First-principles data

Compound, Space group, Case, Method, Remark, Result, lab value
LiGeBiS3, P3m1, -, r2SCAN, -, elastic constant C13 23.02 GPa; elastic constant C33 59.80 GPa; elastic constant C44 6.16 GPa; Poisson's ratio (Hill average) 0.346, -
Ti2SnPtS8, P3m1, -2.4% equibiaxial strain in (0001), HSE06, -, calculated smallest direct gap 1.216 eV, -
Ti5Hf, Amm2, lattice fixed to that of Ti5Ta, r2SCAN, -, mean distance to the nearest neighbour 2.853 Å; mean distance from the Hf site to its 12 nearest neighbours 2.937 Å, -
Cu2HgPbSe2Te2, C2, -3% uniaxial strain along [001], PET-MAD-S 1.6 (machine-learned potential), -, "energy relative to the unstrained cell 1.872 meV/atom; uniaxial stress, positive in tension -0.654 GPa", -
UGe2, Cmmm, +4.5% equibiaxial strain in (100), HSEsol, -, density of states within about 0.2 eV of the Fermi level 0.425 states/eV per atom; spin polarisation near the Fermi level 9.49 %; largest spin moment on one atom 1.817 μB, "unstrained UGe2 (orthorhombic, Cmmm): ordered moment 1.4 μB (for U, quoted from earlier experiment)"
As2Se3, C2/m, -, rev-vdW-DF2, -, hole mass (harmonic mean over directions) 0.259 m_e, -
spinel CdAl2O4, -, under 4 GPa, GW (G₀W₀@PBE), -, calculated smallest direct gap 4.915 eV, -
FeGaAl, P42/mmc, -, SevenNet-l3i5 (machine-learned potential), not the ground state, elastic constant C44 58.96 GPa; Poisson's ratio (Hill average) 0.284; longitudinal speed of sound in a polycrystal 6.035 km/s; transverse speed of sound in a polycrystal 3.315 km/s; elastic Debye temperature 441.9 K, -
MgHgCdS3, P3m1, -, mBJ, -, electron effective mass 0.24 electron masses, -
ordered ZrVSi0.5Ge0.5, I4mm, -, r2SCAN, -, density of states within about 0.2 eV of the Fermi level 0.499 states/eV per atom, -
Hf5Si3, P63/mcm, -, LDA, -, density of states within about 0.4 eV of the Fermi level 0.499 states/eV per atom, -
Fe6IrSi, R-3m, -, r2SCAN, -, volume 12.1 Å³ per atom, -
CI3F3Si, C2/m, -, SevenNet-l3i5+D3(BJ) (machine-learned potential), -, volume 27.9 Å³ per atom, -
MnFe4Al3, P4/mmm, -, r2SCAN, doubtful: it relaxed to a cell whose proportions differ from the given one's by over 8%, density of states within about 0.2 eV of the Fermi level 0.674 states/eV per atom; spin polarisation near the Fermi level -39.96 %; elastic constant C11 102.5 GPa; elastic constant C12 182.1 GPa; elastic constant C13 62.71 GPa; elastic constant C33 226.2 GPa, -
Ge4SeTe3, Pmc21, -1.5% biaxial strain in the (001) plane, LDA, doubtful: the gap is so narrow that the bands may be crossed or inverted, calculated band gap 0.08 eV, -
AgGaS2, R-3m, shear strain of +1.5% between the [11-20] and [1-100] directions, r²SCAN+rVV10, doubtful, hole mass (harmonic mean over directions) 0.565 m_e, -
CsKPdSi2, P-6m2, -, vdW-DF-C09, -, volume 38.8 Å³ per atom, -
BaSnF6, Fm-3m, -1.6% biaxial strain in the (111) plane, PBEsol, -, volume 23.3 Å³ per atom, -
CoCuAl2, Cmme, -, PET-OMat-S (machine-learned potential), -, formation energy -0.38 eV per atom, -
Cd7PbS7Se, R3m, -, HSE06, doubtful: it includes the strain energy of another functional's geometry, formation energy -0.68 eV per atom, -
ScSbTe, P4/nmm, -, r2SCAN, -, elastic constant C44 19.40 GPa; Poisson's ratio (Hill average) 0.299; longitudinal speed of sound in a polycrystal 4.171 km/s; transverse speed of sound in a polycrystal 2.235 km/s; elastic Debye temperature 252.3 K, -
Li2CdPbO4, Imma, "Imma-ordered, unlike-pair fraction 62%", PBEsol, -, formation energy -1.29 eV per atom, -
NiCo6Ge, P-6m2, +0.75% equibiaxial strain in (0001), LDA, -, magnetic moment 1.08 μB per atom, -
ordered Sn0.6Si0.4, R3m, -0.8% uniaxial strain parallel to [11-20], r2SCAN, -, calculated band gap 0.00 eV, -